crystal; space group; case; expt.; theory; remark; result
Co2Ru3W; P-6m2; -; -; AM05; -; heat of formation 0.2 eV atom⁻¹
Nb2CrCN2; Immm; +3% biaxial strain parallel to (010); -; r2SCAN meta-GGA; -; net magnetic moment μ 0.0 μB/atom
BiCdInCl6; P312; -; -; HSE06 hybrid DFT; -; V/N 33 Å³ per atom
ZnAu2SiS4; I-4; -; -; r2SCAN meta-GGA; -; V/N 20 Å³ per atom
Ti2CdC; R3m; -; -; HSE06 hybrid DFT; without LO-TO splitting; highest-frequency Γ mode without LO–TO splitting 656 cm⁻¹
Mo5Sc; Cmmm; -; -; HSE06 hybrid DFT; -; computed bandgap energy 0.0 eV
CdPb3Te3S; Pmmm; -; -; SevenNet-l3i5 (machine-learned potential); doubtful: the cell and its end members may not have kept one structure; mixing enthalpy with respect to Pmmm Pb3CdS4 and Pmmm Pb3CdTe4 8.574 meV atom⁻¹
Ta3Ir5; Amm2; at 12 GPa; -; DFT-LDA; -; density of electronic states g(E) within roughly 0.2 eV on either side of the Fermi level 0.545 states/eV per atom
W7Cr2V3; Immm; -; -; DFT (PBEsol); -; "aggregate compressional wave velocity V_P 5.487 km/s; transverse wave speed c_T in a polycrystalline solid 2.875 km/s; Debye temperature (elastic) 395.2 K"
ordered Mg1.5Hg0.5MnTe3; P3m1; -; -; DFT (PBEsol); not the ground state; "G_VRH 11.18 GPa; Young's modulus (Voigt–Reuss–Hill average) 30.65 GPa; C11 56.60 GPa; C12 34.66 GPa; C13 28.41 GPa; C33 59.74 GPa"
NbNaN2; R-3m; -; -; DFT (PBEsol); -; bulk modulus K 140 GPa
Hf2GeS4Se2; Cm; uniaxially strained by -1.5% along [010]; -; HSE06+D3(BJ); -; V/N 22 Å³ per atom
ordered BaMnSn0.75Ge0.25; I4mm; -; -; r2SCAN meta-GGA; not the ground state; minimum optical phonon frequency ω_min at the Γ point (imaginary modes negative) 59.98 cm⁻¹
Li2KF3; Immm; -1.6% biaxial strain parallel to (010); -; HSE06 hybrid DFT; -; computed bandgap energy 9.5 eV
Y4AuZn; P4/mmm; -; -; HSE06 hybrid DFT; without LO-TO splitting; highest-frequency Γ mode without LO–TO splitting 148 cm⁻¹
AuV4SiC2; P-6m2; -; -; r2SCAN meta-GGA; -; V/N 12 Å³ per atom
ordered ZnS0.25Se0.5Te0.25; R3m; -; -; PBEsol+D3(BJ); -; computed bandgap energy 0.5 eV
Al2Se2Te; I41md; -4.5% uniaxial strain along [100]; -; DFT (PBEsol); -; V/N 27 Å³ per atom
Co4Rh; I4/m; -; -; HSE03; -; computed bandgap energy 0.0 eV
CoInCu2Se4; I-42m; -; -; DFT (PBEsol); -; V/N 22 Å³ per atom
HfTaNbC3; P3m1; +2.4% biaxial strain in the (11-20) plane, other dimensions held; -; r2SCAN meta-GGA; doubtful: two programs disagree under PBEsol; E(ε) − E(0) 28.45 meV atom⁻¹
Li2RbSb; Fm-3m; -; -; r2SCAN meta-GGA; -; V/N 25 Å³ per atom
VPd2; Immm; -; volume = 14.18 Å³/atom (diffraction); PET-OMAD-S (machine-learned potential); -; V/N 14 Å³ per atom
In2ScBN4; C2/m; -; -; RPA@r²SCAN; -; heat of formation 0.1 eV atom⁻¹